First-principles data

Task: estimate the B2GP-PLYP-D3(BJ)//ωB97X-D3(BJ) result for gaseous SiMe2(NiPr2) (name: (diisopropylamido)dimethylsilicon) (remark: not checked against measurements).
Answer: vertical IP 6.10 eV, adiabatic ionization energy (AIE) 5.14 eV, EA_v 0.06 eV, adiabatic EA 0.85 eV and VDE (anion) 1.50 eV

Q: What does r²SCAN (VASP) give for Cu in an interstitial site at the coherent twin boundary with (111) twin plane in cubic InP (F-43m) (ortho-twin, in the +1 charge state)?
A: The Q_Bader(Cu), lowest-energy fault site is 0.2 e, the closest copper–phosphorus contact at the energetically preferred site inside the fault is 2.372 Å, the Bader charge on Cu in the bulk-like region far from the fault is 0.3 e and the minimum Cu–P distance far from the fault plane is 2.386 Å.

Q: What does r²SCAN ΔSCF give for Ge on Si's site next to Sn on Si's site in α-quartz SiO2 (P3221) (charge 0, atom: O with 1 Ge at 1.74 Å and 1 Sn at 1.92 Å, 1.7 Å from the defect) (remark: such values missed their lab check)?
A: The binding-energy shift of the O 1s photoemission peak from its position in the defect-free material is -0.64 eV, the O 1s initial-state CLS vs. defect-free bulk is 0.33 eV and the final-state contribution to the O 1s core-level shift relative to the perfect crystal is -0.97 eV.

Task: estimate the r²SCAN+rVV10 result for the band of the bend of OH bonded to three Zn (the higher in wavenumber of 2 such; 9 modes per cell) on hydroxylated wurtzite ZnO(0001) surface at a bridging OH coverage of 5.6 nm⁻² (cell area 1.1 nm²) (remark: not checked against measurements; the slab has an unscreened polarization field).
Answer: IR band intensity per simulation cell (electric field along the surface normal) 6.5 km/mol

Task: estimate the transition-state theory on rev-vdW-DF2//r²SCAN+rVV10 result for the reaction MoCl5 → MoCl4* + Cl* at a full inhibitor layer of butanal (bound by butanal → C4H7O* + H*; 3.8 per nm²), less one molecule per cell, on bare C54-TiSi2(001) (1.57 nm² cell, gas at 10 Pa) (remark: not checked against measurements; an unconfirmed saddle; other bonds change too; the inhibitors move aside, over an unknown barrier; the slab has a lower form; with estimated vibrations).
Answer: common logarithm of the net per-site reaction rate in s⁻¹ at 250 °C, competition from other reactions ignored 4.1, common logarithm of the net per-site reaction rate in s⁻¹ at 400 °C, competition from other reactions ignored 4.1 and common logarithm of the net per-site reaction rate in s⁻¹ at 550 °C, competition from other reactions ignored 4.0

Q: What does r²SCAN+rVV10 give for MoCl5 adsorbed on a full inhibitor layer of hexafluoroacetylacetone (enol) (bound by Hhfac → C5HO2F6* + ½ H2; 2.0 per nm²) on bare W(110) (1.48 nm² cell)?
A: The shortest distance from the molecule's Cl to the surface's W is 2.50 Å, the shortest distance from the molecule's Mo to the surface's W is 2.63 Å, the precursor Mo height above the top non-hydrogen atom of the undisturbed layer is -2.1 Å and the sum of the Bader net atomic charges over the adsorbed molecule is -1.57 e.

Q: What does optB88-vdW//rev-vdW-DF2 give for H2O* on Si-terminated PtSi(011) (setting with b < a < c) (remark: the same calculation in rev-vdW-DF2 missed its lab check on binding energies)?
A: The adsorption free energy in the harmonic approximation at 200 °C and 10 Pa is 0.61 eV, the adsorption free energy in the harmonic approximation at 300 °C and 10 Pa is 0.82 eV and the adsorption free energy in the harmonic approximation at 400 °C and 10 Pa is 1.04 eV.

Task: estimate the HSE06 ΔSCF on r²SCAN+rVV10 geometries result for an F atom (bonded to B; accepting 2 H bonds from O; one of 3 alike) of intact adsorbed BF3 on hydroxylated α-Al2O3(0001) surface with 15.3 bridging OH groups per nm² (θ = 0.73 nm⁻²) (remark: not checked against measurements).
Answer: F 1s CLS vs. B-bonded F in gas-phase BF3 -4.31 eV

Task: estimate the detailed balance with unit sticking on r²SCAN+rVV10//rev-vdW-DF2 result for PhEt adsorbed on Ru(0001) (PhEt: ethylbenzene) (remark: the same calculation in rev-vdW-DF2 missed its lab check on binding energies).
Answer: lg(k_des/s⁻¹) at T = 200 °C -14.4, lg(k_des/s⁻¹) at T = 300 °C -8.7 and lg(k_des/s⁻¹) at T = 400 °C -4.8

Task: estimate the a collision-limit estimate on CCSD(T)//PBE0-D3(BJ) result for the gas-phase reaction TaF3(OH)2 → TaF3(OH) + OH (remark: not checked against measurements).
Answer: log₁₀ of the upper-bound high-pressure-limit rate coefficient in s⁻¹ at 200 °C -35.1, log₁₀ of the upper-bound high-pressure-limit rate coefficient in s⁻¹ at 300 °C -25.7 and log₁₀ of the upper-bound high-pressure-limit rate coefficient in s⁻¹ at 400 °C -19.2

Q: What does ωB97X-D3(BJ) give for the product complex in the Ta(SiCl3)F4 + HF silylation channel of the gas-phase TaF5 + SiHCl3 reaction (singlet state)?
A: The H–F distance (bond formed in the reaction) is 0.98 Å and the Mayer bond order (MBO) of the H–F bond created during the reaction is 0.78.

Task: estimate the r2SCAN result for CsCl-type RuAl with a Σ33 (714)[11-2] symmetric tilt grain boundary (remark: not checked against measurements; the work of separation may be too high).
Answer: ideal work of separation 3.61 J m-2

Q: What does DD-RSH-CAM give for interstitial Ru in In4AsP3 (P-43m) (an ordered alloy)?
A: The nearest-neighbor Ru-P distance (charge state +2) is 2.44 Å, the nearest-neighbor Ru-P distance (charge state +1) is 2.36 Å and the nearest-neighbor Ru-P distance (charge state 0) is 2.45 Å.

Task: estimate the ωB97M-V//ωB97X-D3(BJ) result for the gas-phase dissociative ionization e⁻ + ZrFCl2 → ZrCl2⁺ + F + 2 e⁻ (remark: not checked against measurements).
Answer: thermochemical threshold at 0 K 14.03 eV

Q: What does r²SCAN-D4//ωB97X-D3(BJ) give for the product complex of the gas-phase silylation MoO2(acac)2 + SiH4 → MoO2(SiH3)(acac) + Hacac (singlet; Hacac: acetylacetone (enol), acac: acetylacetonate) (remark: not checked against measurements)?
A: The 298 K enthalpy referenced to the isolated reactants is 59.1 kJ/mol.

Q: What does optB88-vdW//rev-vdW-DF2 give for the reaction CO* → C* + O* on Si-terminated Mo3Si(110) (remark: the same calculation in rev-vdW-DF2 missed its lab check; a much lower path may exist)?
A: The activation energy (E_a) relative to the adsorbed reactant state is 2.04 eV and the apparent activation barrier, referenced to the gas-phase reactant is 0.38 eV.

Q: What does ωB97X-D3(BJ) give for the pre-reactive complex for the oxidative addition reaction RhCl(CO)2 + HI → RhHClI(CO)2 in the gas phase (singlet state)?
A: The relative entropy at 298 K and 1 bar (vs. separated reactants) is -140.2 J/(mol K) and the Σq_Hirshfeld (atoms of reactant 1) is -0.23 e.

Measurements on IrSi (Pnma) find a work function of 5.08 eV (photoemission in UHV).
Q: What does r²SCAN+rVV10//rev-vdW-DF2 give for the (111) surface of IrSi (Pnma) (outer planes as cut: Si/Ir/Ir/Si at depths of 0.0/0.8/1.1/1.9 Å, axes: 5.6 × 3.3 × 6.3 Å) (remark: not checked against measurements; the surface reconstructs far from this termination)?
A: The workfunction is 5.01 eV.

Task: estimate the HSE06 result for Ga-Nb co-doped m-Hf0.5Zr0.5O2 (P21/c), 12.5 cat% Ga and 12.5 cat% Nb (fully relaxed Hf12Zr12Ga4Nb4O64 supercell, one special quasi-random structure) (remark: not checked against measurements).
Answer: mean high-frequency relative permittivity 4.51

Task: estimate the PBEsol result for polar orthorhombic (Pca21) Hf0.5Zr0.5O2 with N on 6.25% of the anion sites and compensating vacancies on 3.12% of the O sites (stress-free, one quasi-random Hf16Zr16O58N4 cell, single domain, axis 1 the long one and 3 along the polarization as counted from fluorite) (remark: not checked against measurements).
Answer: d31 piezoelectric coefficient 0.6 pm/V, d32 piezoelectric coefficient -2.6 pm/V, d15 piezoelectric coefficient -0.4 pm/V and d24 piezoelectric coefficient 13.9 pm/V

Task: estimate the scalar-relativistic MP2 result for an isolated pair of neutral Al and Tc atoms (lowest electronic state found, relative to the separate atoms) (remark: not checked against measurements).
Answer: interaction energy ΔE_int at 0.25 Å 6293.3 eV, interaction energy ΔE_int at 0.3 Å 4108.1 eV, interaction energy ΔE_int at 0.35 Å 2837.7 eV, interaction energy ΔE_int at 0.4 Å 2043.7 eV, interaction energy ΔE_int at 0.45 Å 1483.0 eV and interaction energy ΔE_int at 0.5 Å 1078.5 eV

Q: What does harmonic transition-state theory on RPBE//rev-vdW-DF2 give for Ta(CH2)(CH3)2Cl2* → Ta(CH3)2Cl2* + CH2* on Si-terminated TaSi2(10-12) (remark: the barrier may be far too high, as the path may not begin at the reactant's lowest pose)?
A: The log10 k_f(200 °C) in s⁻¹ is -1.0, the log10 k_f(300 °C) in s⁻¹ is 1.4 and the log10 k_f(400 °C) in s⁻¹ is 3.0.

Task: estimate the DD-PBE0 on HSE06 geometries result for F on O's site next to a vacancy of Ga in beta-Ga2O3 (C2/m) (charge 0, spin 1, on the Ga site with 4 O at a mean 1.84 Å and the O site with 3 Ga at a mean 1.91 Å, about C1 symmetry, nucleus: Ga with 6 O at 1.92 to 2.10 Å, 1.98 Å from the atom with the most spin, mean of 2 alike) (remark: the isotropic part lacks core polarization).
Answer: isotropic hyperfine parameter a(⁶⁹Ga) -41.5 MHz and axial hyperfine coupling constant b of ⁶⁹Ga (with A∥ = a + 2b) -0.39 MHz

Q: What does r²SCAN+rVV10 give for the reaction S-H* + SiMe3(NMe2) → S-SiMe3* + HNMe2 (first ligand exchange) on zinc-blende ZnS(110), with one H2S for each top Zn, a third of them split into SH and H (1.22 nm² cell) (remark: the reference surface relaxed to a lower form)?
A: The ZPE correction to the adsorption energy of the unreacted adsorbed state is 0.01 eV and the change in the reaction energy on including ZPE, for separated reactants going to separated products is 0.09 eV.